rutile HfO2 (P42/mnm, no. 136), (001) biaxial strain, ε = -1%; DFT (PBEsol) (remark: without LO-TO splitting); top zone-centre optical mode: 817 1/cm; vs lab value: unstrained HfO2 (P21/c): highest zone-centre phonon 773 cm⁻¹ (Raman scattering)
Ca3AsIBr2 (P4/mmm); DFT (PBEsol); harmonic average of the effective mass of holes over crystal directions: 0.320 m₀; G_H: 22.84 GPa; Hill-averaged Young's modulus: 56.56 GPa; elastic stiffness constant C11: 83.03 GPa; elastic stiffness constant C12: 9.35 GPa
ordered PtTa0.75Nb0.25 (I4/mmm, no. 139); hybrid DFT (HSE06); calculated E_g: 0.0 eV
Al3PAs2 (I-4m2, no. 119); hybrid DFT (HSE06); atomic volume: 22 Å3/atom
MgWPd6 (P4/mmm, no. 123); DFT (r2SCAN); average DOS within approximately ±0.2 eV of the Fermi level: 0.322 states/eV per atom
Sc2B (P-3m1, no. 164); revTPSS; average DOS within approximately ±0.2 eV of the Fermi level: 1.148 states/eV per atom; average v_F: 2.039 10⁵ m/s
HfV3P2 (I4mm); AM05; atomic volume: 14 Å3/atom
Ag2HgSnS3Se (Cm), -2% uniaxial strain along [010]; PET-MAD-S 1.6 (machine-learned potential); lowest optical-branch frequency at the BZ center (negative for an imaginary mode): 22.23 1/cm
BeCd5Te6 (R3, no. 146); r2SCAN0; calculated direct gap E_g,dir: 2.772 eV
CsGeSbI6 (P312, no. 149), at p = 1 GPa; DFT (PBEsol) (remark: without LO-TO splitting); top zone-centre optical mode: 169 1/cm
CsRbAs2F8 (C2, no. 5); DFT-LDA; E_f: -2.5 eV/atom
Cd6Zn2Se5Te3 (P3m1); hybrid DFT (HSE06); calculated E_g: 0.9 eV
La2Br4ICl (Amm2, no. 38); DFT (PBEsol); effective mass of electrons: 1.55 m₀
PbCdTe2 (Pmc21, no. 26); B3LYP; calculated E_g: 1.8 eV
Be4CdS5 (I-4m2, no. 119); DFT (r2SCAN); elastic stiffness constant C33: 151.3 GPa; elastic stiffness constant C44: 53.61 GPa; Poisson's ratio from the Hill-averaged bulk and shear moduli: 0.269; longitudinal wave speed c_L in a polycrystal: 7.001 km s⁻¹; transverse elastic wave velocity in the polycrystal: 3.938 km s⁻¹; Debye temperature Θ_D from the average sound velocity: 514.4 K
CsRbSn2F6 (Amm2, no. 38); DFT (PBEsol); crystallographic density D_x: 4.200 g/cm3; average nearest-neighbour interatomic distance: 2.254 Å; a-axis lattice constant: 6.413 Å; b lattice parameter: 4.462 Å; mean Sn-site bond distance (CN = 3): 2.116 Å
Rb2LiIrBr6 (P-3m1), -1.2% biaxial strain in the (11-20) plane; DFT (r2SCAN); ΔE vs. the undeformed cell: 0.780 meV/atom; ⟨σ_∥⟩ (tension positive): -0.350 GPa
Hf4N (Cmmm, no. 65), at the lattice parameters of Ti4N; SCAN+rVV10; average DOS within approximately ±0.2 eV of the Fermi level: 0.486 states/eV per atom
Sc2IrAg (Fm-3m, no. 225); hybrid DFT (HSE06) (remark: doubtful: it includes the strain energy of another functional's geometry); E_f: -0.7 eV/atom
GeBi2Se4 (R-3m, no. 166), at p = 0.5 GPa; RS-DDH; calculated E_g: 0.6 eV
MoRuIrO6 (P3m1, no. 156); DFT (r2SCAN) (remark: without LO-TO splitting); top zone-centre optical mode: 622 1/cm
Ca2SnSe2S (Imm2, no. 44), (001) biaxial strain, ε = +0.75%; MACE-MPA-0 (machine-learned potential); ΔE vs. the undeformed cell: 0.814 meV/atom; ⟨σ_∥⟩ (tension positive): 0.651 GPa
CsRbAg2Se2 (P4mm, no. 99), at the lattice parameters of CsRbNa2Se2; DFT (PBEsol); lowest optical-branch frequency at the BZ center (negative for an imaginary mode): 15.76 1/cm
SrRuIrO6 (P312, no. 149); hybrid DFT (HSE06) (remark: doubtful); magnetic moment per atom: 0.1 μB per atom
LiYTe2 (P-3m1, no. 164); DFT (r2SCAN); calculated E_g: 1.3 eV
TaV2C3 (P-6m2); WC; average DOS within approximately ±0.4 eV of the Fermi level: 0.732 states/eV per atom; spin polarization near the Fermi level: 4.09 %; maximum spin magnetic moment on a single atom: 0.625 Bohr magnetons
rock-salt SrO (Fm-3m, no. 225), +1.2% shear, axes [001] and [110]; DFT (PBEsol); calculated direct gap E_g,dir: 3.225 eV; vs lab value: unstrained SrO (NaCl structure, Fm-3m): smallest direct gap 5.79 eV (2 K, at X)
CsAgAsCl6 (C2, no. 5), under uniaxial strain of +1% in the [001] direction, other dimensions fixed; WC (remark: doubtful: the average over energy may be far from the value at the Fermi level itself, and can even change the other way); average DOS within approximately ±0.2 eV of the Fermi level: 0.580 states/eV per atom
BeCd4Se2Te3 (Cm, no. 8); AM05 (remark: doubtful: it includes the strain energy of another functional's geometry); E_f: -0.4 eV/atom
ZrGeO4 (Cmmm, no. 65); SG4; low-frequency dielectric constant: 25
InGaAlVAs4 (Pm, no. 6), uniaxial strain ∥ [100]: +2.4%; DFT (r2SCAN); maximum spin magnetic moment on a single atom: 1.934 Bohr magnetons; ΔE vs. the undeformed cell: 3.699 meV/atom; uniaxial tensile stress (negative in compression): 2.050 GPa
Ca2SiF8 (C2/m, no. 12); SevenNet-0 (machine-learned potential); lowest optical-branch frequency at the BZ center (negative for an imaginary mode): 96.68 1/cm